According to PET-OMAD-S (machine-learned potential), ZrAgGa₂ [P4/mmm, No. 123] ((001) in-plane biaxial strain of +1.5%) (remark: without LO-TO splitting) has a highest phonon wavenumber at q = 0 (without LO–TO splitting) of 215 cm-1.
According to r2SCAN+D3(BJ), TeSe₂ [C2, No. 5] (P = 4 GPa) has a b-axis length of 3.983 angstrom, a c of 5.385 angstrom, a mass per unit volume of 6.308 g/cm³, an average nearest-neighbor distance of 2.523 angstrom and a relative volume change of -13.19 %.
According to SCAN+rVV10, NbO₂ (niobium dioxide) [P6₃/mmc, No. 194] has a N(E) within ~0.4 eV of E_F of 0.659 states/eV per atom.
According to PBEsol, LaPbSbO₆ [P312, No. 149] has a lowest zone-center optical phonon frequency (negative if imaginary) of 88.23 cm-1, an average ε_∞ of 4.515, an isotropic average of the lattice thermal conductivity tensor at room temperature of 5.445 W/(m·K), a lattice contribution to the thermal conductivity normal to the c axis at room temperature of 5.840 W/(m·K), a c-axis component of the lattice thermal conductivity tensor at room temperature of 4.655 W/(m·K) and a mean phonon thermal conductivity κ_ph at room temperature, excluding phonon-isotope scattering of 5.453 W/(m·K).
According to LDA, P3S3O2 [I4/mmm] (remark: doubtful: it includes the strain energy of another functional's geometry) has an E_form of -0.4 eV/atom.
According to PBEsol, NaAg₂Cl₃ [I4/mmm, No. 139] has a lowest zone-center optical phonon frequency (negative if imaginary) of 31.40 cm-1.
At the LAK level, PbGeSi [P-1] shows a N(E) within ~0.4 eV of E_F of 0.087 states/eV per atom.
According to PBEsol, K₃MoO₃F₃ [R3, No. 146] has an arithmetic mean of the Voigt and Reuss shear moduli of 15.55 GPa, a VRH Young's modulus of 40.50 GPa, an elastic stiffness c11 of 62.97 GPa, an elastic stiffness c12 of 30.50 GPa and an elastic stiffness c13 of 24.00 GPa.
At the PBEsol level, ordered In₁.₅Al₀.₅O₃ [P6̄m2, No. 187] (-0.8% [112̄0] uniaxial strain) shows a calculated E_g^dir of 1.671 eV.
At the PBEsol level, Ga2Al2AsSb3 [P3m1] shows a Debye temperature from elastic constants of 274.6 K.
At the LDA level, ScAl₂ [P6/mmm, No. 191] shows a volume per atom of 17 Å³/atom.
At the PBEsol level, CaWO₄ (calcium tungstate) [P2/c, No. 13] ((100) in-plane biaxial strain of -0.8%) shows a volume per atom of 13 Å³/atom. Experimentally, unstrained CaWO4 (I41/a) has a volume of 13.04 Å³/atom (298 K, diffraction).
At the r²SCAN level, Ti₈Si₅C [I4̄, No. 82] shows a mass per unit volume of 4.308 g/cm³, an average nearest-neighbor distance of 2.361 angstrom, a cell parameter a of 7.349 angstrom, a c of 7.642 angstrom and an average first-shell bond length around the Ti site of 2.669 angstrom.
According to HSE06, TiAl5 [Amm2] has a volume per atom of 16 Å³/atom.
At the HSE06 level, Sc2ZrZn [P4mm] shows a N(E) within ~0.2 eV of E_F of 0.719 states/eV per atom and a Fermi-surface average of v_F of 2.473 10⁵ m/s.
At the r2SCAN+D4 level, AlCu [P6/mmm] (-2.4% uniaxial strain along [1-100]) shows a N(E) within ~0.2 eV of E_F of 0.279 states/eV per atom, a total energy per atom referenced to zero strain of 3.363 meV atom⁻¹ and a stress along the uniaxial loading direction (positive for tension) of -3.382 GPa.